Zn₃As₂ in P4₂/nmc | revTPSS | average volume per atom: 19.9 Å³ per atom [measured: volume = 20.33 Å³/atom (diffraction)]
chalcopyrite ZnSiP2 in I-42d | B3LYP | theoretical smallest direct gap: 2.68 eV [measured: smallest direct gap = 3.03 eV (80 K, thermoreflection)]
8H hexagonal perovskite LiBa₄Ta₃O₁₂ | PBE+D3 | average volume per atom: 13.9 Å³ per atom [measured: volume = 13.91 Å³/atom (diffraction)]
Cs2KMnF6 in Fm-3m | rVV10 | a-axis lattice constant: 9.040 Å [measured: a = 9.067 Å (single crystal, single-crystal X-ray diffraction)]
SiB6 in Pm-3m | RPBE | ΔH_f: 0.45 eV per atom [measured: SiB6 (phase not stated): formation enthalpy = -117 kJ/mol, or -0.173 eV/atom]
ScAu₂ in I4/mmm | LDA | ΔH_f: -0.89 eV per atom [measured: formation enthalpy = -250.2 kJ/mol (high-temperature direct synthesis calorimetry)]
bixbyite-type Tm₂S₃, using the r²SCAN-relaxed structure | TASK (remark: 4f levels left out) | theoretical smallest direct gap: 3.45 eV
hauerite (MnS₂) in Pa3̄ | GGA-PBEsol | magnetic moment: 0.33 μB per atom
BaMnO₃ in P6₃mc | revPBE | m_spin(Mn): 2.27 μ_B [measured: BaMnO3 (hexagonal, P63/mmc): ordered moment = 3 μB (for Mn, 1.8 K)]
Ba3Tb2P4S16 in Pbcn | GGA-PBEsol (remark: 4f levels left out) | theoretical E_g: 2.26 eV
layered perovskite Sr2RuO4 in I4/mmm | vdW-DF2 | longitudinal elastic wave velocity: 6.11 km s⁻¹ | S-wave velocity V_S: 3.37 km s⁻¹ | Debye temperature: 456 K [measured: Debye temperature = 465 K (300 K, from elastic constants by resonant ultrasound spectroscopy)]
rock salt RbCl | HSE | ΔH_f: -2.06 eV per atom [measured: formation enthalpy = -435.4 kJ/mol (B1, 298.15 K)]
Lu₂O₃ in Ia3̄ | revPBE+D3 | ΔH_f: -3.52 eV per atom [measured: formation enthalpy = -3.893 eV/atom (body-centred cubic, 298.15 K)]
RbH2PO4 in I-42d | r2SCAN+D4 | a-axis lattice constant: 7.527 Å | unit-cell edge length c: 7.229 Å [measured: a = 7.606, c = 7.301 Å (KDP type, 298 K)]
wurtzite CdS | r2SCAN+rVV10 | ΔH_f: -0.79 eV per atom [measured: formation enthalpy = -144 kJ/mol (298 K)]
WCl6 in R-3 | r2SCAN+D3 | a-axis lattice constant: 6.096 Å | unit-cell edge length c: 16.713 Å [measured: a = 6.09, c = 16.68 Å (α)]
scheelite-type CaMoO4 in I41/a | r2SCAN+D3 | K_0: 88 GPa [measured: bulk modulus = 82 GPa (high-pressure X-ray diffraction)]
Hg₃AsS₄Cl in P6₃mc | HSE | average volume per atom: 25.9 Å³ per atom
zinc blende InP in F4̄3m | HSE (remark: without LO-TO splitting) | top zone-centre optical mode: 300 cm-1 [measured: highest zone-centre phonon = 306.9 cm⁻¹ (zinc blende (B3), confocal micro-Raman)]
rock salt KF, using the r²SCAN-relaxed structure | RPA | K_0: 34 GPa [measured: bulk modulus = 30.5 GPa]
cubic perovskite CsSnCl₃ | AM05 | average volume per atom: 34.6 Å³ per atom [measured: volume = 33.35 Å³/atom (diffraction)]
CuFeS2 in I-42d | PBE+D3 (remark: D3 may have made this false) | ΔH_f: -0.42 eV per atom [measured: formation enthalpy = -190.4 kJ/mol (tetragonal, 298 K)]
LaPt in Cmcm | GGA-PBEsol | ΔH_f: -1.11 eV per atom [measured: formation enthalpy = -1.03 eV/atom (298 K, high temperature calorimetry)]
palmierite-type Sr₃(PO₄)₂ | rev-vdW-DF2 | theoretical smallest direct gap: 5.78 eV